First-principles data

| Compound | Space group | System | Theory | Theoretical band gap [eV] | experiment |
|---|---|---|---|---|---|
| FeNaO6Y2 | R-3, rhombohedral | -1.5% [0001] uniaxial strain | HSE06 | 2.8 | - |
| CuAu-ordered Al0.5Ga0.5N | - | - | HSE06@PBE | 4.4 | - |
| In8Te3Se3S2 | P3m1 | - | r2SCAN+D4 | 0.4 | - |
| Cl6CsKTe | F-43m, cubic | (111) in-plane biaxial strain of +4.5% | vdW-DF-C09 | 2.2 | - |
| InLa6Mg | P4/mmm, tetragonal | fixed MgLa6Al cell | PBEsol | 0.0 | - |
| hexagonal La2O3 | - | +2% [0001] uniaxial strain | HSE06@PBE | 5.8 | unstrained La2O3 (P-3m1): band gap 6.0 eV (indirect, approximate) |
| Al3As2Sb | C2221, orthorhombic | - | PBEsol | 1.2 | - |
| CaBi2O4 | Cmcm | - | PBEsol | 1.1 | - |
| Al5GaSb6 | Pm, monoclinic | - | HSE06@PBE | 1.5 | - |
| beta-BLuO3 | - | - | HSE06@PBE | 7.2 | - |
| delta-WN | P-6m2 | -1.6% uniaxial strain along [1-100] | LDA | 0.0 | - |
| cubic Si2Sr | - | - | LDA (VWN) | 0.0 | band gap 0.04 eV (Si2Sr type, thermal gap from carrier density at 180-300 K, Hall carrier density) |
| O5Ta2 | Cmmm, orthorhombic | uniaxially strained by +2% along [010], zero transverse strain | PBE | 2.2 | unstrained O5Ta2 (phase not stated): band gap 4.0 eV (approximate) |
| ordered Ta0.8Nb0.2N | Amm2, orthorhombic | (001) in-plane biaxial strain of -1% | PBE | 0.0 | - |
| SSeSn | C2/m, monoclinic | -1% [010] uniaxial strain | PBE0@PBE | 2.0 | SSeSn (alloy, P-3m1): band gap 1.59 eV (nanostructure, diffuse reflectance) |
| Al2LaLuO6 | I-42m, tetragonal | +1.2% [001] uniaxial strain | PBEsol | 3.7 | - |